Calculated properties

At the HSE06 level, a La_Ba center in BaAg2Sn2 (I4/mmm) (1 in 5) shows a ΔE_sub of -0.25 eV.
At the WC level, Mg14YSn (P-6m2) shows a density of electronic states g(E) within roughly 0.4 eV on either side of the Fermi level of 0.523 states/eV per atom.
According to PBEsol, a v_O^{×} center (site 1 of 4) in LuWO4Cl (P-1) (28-atom cell) has a displacement d_max of the most displaced host atom of 0.660 Å.
According to PBEsol, a (11-20) film of FrZnBi (about 9 Å thick, with P for the outermost Bi) has an average distance from each atom to its closest neighbor of 2.746 Å, a z_max − z_min of the atomic positions of 7.475 Å and a nearest-neighbour distance from a substitution site to the rest of the slab of 2.216 Å.
At the r²SCAN level, a v_Ba^{×} center in Ba2LaFeO6 (Fm-3m) (30-atom cell) (remark: not the ground state) shows a total magnetic moment per cell of 11 Bohr magnetons and a largest atomic spin magnetic moment of 2.506 Bohr magnetons.
At the rev-vdW-DF2 level, Zr2Ir2SiGe (Pmn2_1) shows a mean atomic volume of 16.5 Å^3/atom.
According to r²SCAN+D3(BJ)-ATM, Mg4PtCu(100) surface (I422) (9.6 Å film) has a density of electronic states g(E) within roughly 0.2 eV on either side of the Fermi level of 0.413 states/eV per atom.
According to MACE-MPA-0+D3(BJ) (machine-learned potential), Ca2PtO4 (Pbam) has a wavenumber of the lowest-lying optical phonon at the Brillouin zone centre (negative if imaginary) of 93.76 1/cm.
At the HSE06 level, Y2GaSi2(100) surface (Immm) (8.0 Å film) shows a density of electronic states g(E) within roughly 0.2 eV on either side of the Fermi level of 0.367 states/eV per atom.
According to PBEsol, SrAgIn(10-10) surface (P-62m) (6.7 Å film) has a γ_surf of 0.76 J/m².
At the r²SCAN level, a S_Te center (site 1 of 7) in Cd4Hg3Te7 (Cm) (1 in 21) shows an a of 8.002 Å, a lattice parameter b of 4.620 Å, a lattice parameter c of 26.51 Å, an average distance from the dopant site to its 4 nearest neighbors of 2.607 Å and a ΔV/V (per-atom volumes) of -1.487 %.
According to HSE06, BaAu3Si(11-20) surface (R3m) (10.1 Å film) (remark: doubtful: it includes the strain energy of another functional's geometry) has a γ_surf of 0.74 J/m².
At the rev-vdW-DF2 level, Hf4ZrSe10 (C2/m) shows a mean atomic volume of 24.9 Å^3/atom.
At the optB86b-vdW level, Y2RuNi (Fm-3m) shows a density of electronic states g(E) within roughly 0.2 eV on either side of the Fermi level of 0.571 states/eV per atom and a mean Fermi speed of 3.942 10⁵ m/s.
According to rev-vdW-DF2, a two-dimensional (2D) nanosheet of Zr2SSe2Te (Cm) (2 layers) has a density of electronic states g(E) within roughly 0.2 eV on either side of the Fermi level of 0.115 states/eV per atom.
At the PBEsol level, a v_Cu^{×} center (site 7 of 7) in Cu14AlSn (Amm2) (48-atom cell, from the pure elements) shows a formation energy of 0.97 eV.
According to PET-OMat-S+D3(BJ) (machine-learned potential), Zn4Sn3GeN8 (P1) has a Hill-averaged shear modulus GH of 71.34 GPa, an E_VRH of 183.9 GPa, a max. Γ phonon freq. (computed cell) of 679.0 1/cm, an enthalpy of mixing ΔH_mix from the Pna21 end members ZnGeN2 and ZnSnN2 of 8.512 meV per atom, a ν_VRH of 0.289 and a longitudinal sound speed in the polycrystalline material of 6.135 km/s.
According to LDA, ordered TaSe1.25S0.75 (Cm) has a density of electronic states g(E) within roughly 0.4 eV on either side of the Fermi level of 0.482 states/eV per atom.
At the vdW-DF3-opt1 level, Mg2In4AlZnSn4 (I222) shows a density of electronic states g(E) within roughly 0.4 eV on either side of the Fermi level of 0.382 states/eV per atom.
At the PBEsol level, Zr4CuC2N (R-3m) shows a formation enthalpy of -0.98 eV/atom.
At the r²SCAN+rVV10 level, MoPtPdNi(110) surface (P4mm) (5.7 Å film) shows a density of electronic states g(E) within roughly 0.2 eV on either side of the Fermi level of 0.915 states/eV per atom.
At the r²SCAN level, L-LiTa3O8 shows a mean atomic volume of 11.4 Å^3/atom. In experiments on LiTa3O8 (C2/c), the volume is 11.41 Å³/atom (diffraction).
At the r²SCAN level, a Mo_W center (site 1 of 2) in W3O8 (P2/c) (1 in 12) shows a density of electronic states g(E) within roughly 0.4 eV on either side of the Fermi level of 0.169 states/eV per atom, a degree of spin polarisation around EF of 47.03 %, a total magnetic moment per cell of 1.999 Bohr magnetons and a largest atomic spin magnetic moment of 1.575 Bohr magnetons.
At the HSE06 level, ordered PbS0.5Se0.5(100) surface (Fmmm) (10.6 Å film) shows a calculated min. direct gap of 0.557 eV. As measured, bulk PbS0.5Se0.5 (alloy, Fm-3m) has a band gap of 0.33 eV (300 K).